Computed values

formula, symmetry, case, measured, functional, remark, volume [Å³/atom]
ScPdCu4, F-43m, -, -, SCAN+rVV10, -, 13.1
CsLiHgTe2, Cmme, -, -, DFT-PBEsol, -, 34.9
CuAu-ordered InGaP2, P-4m2, -, -, DFT-r2SCAN, -, 22.9
La2Pt4Zn3Ag, C222, -, -, r²SCAN+D3(BJ), -, 19.4
SnSe2, P6_3/mmc, -, SnSe2 (P-3m1): volume = 25.74 Å³/atom (diffraction), rVV10, -, 26.5
SiGe4C, I-4m2, at 3 GPa, -, mBEEF, -, 17.7
Au2CuVTe4, P-42m, -, -, DFT-PBEsol, doubtful: two programs disagree under PBEsol, 27.5
Sn5S4Te, C2/m, -, -, DFT-HSE06, -, 26.1
RbNbO3, P4mm, -, RbNbO3 (P-1): volume = 17.27 Å³/atom (diffraction), DFT-HSE06, -, 16.5
WNi3, I4/mmm, at 5 GPa, -, MACE-MPA-0 (machine-learned potential), -, 11.8
Mn4Ni4BiSb3, P-43m, -, -, DFT-PBEsol, -, 16.7
In4NAs3, R3m, -0.8% biaxial strain in the (0001) plane, -, DFT-PBEsol, -, 24.5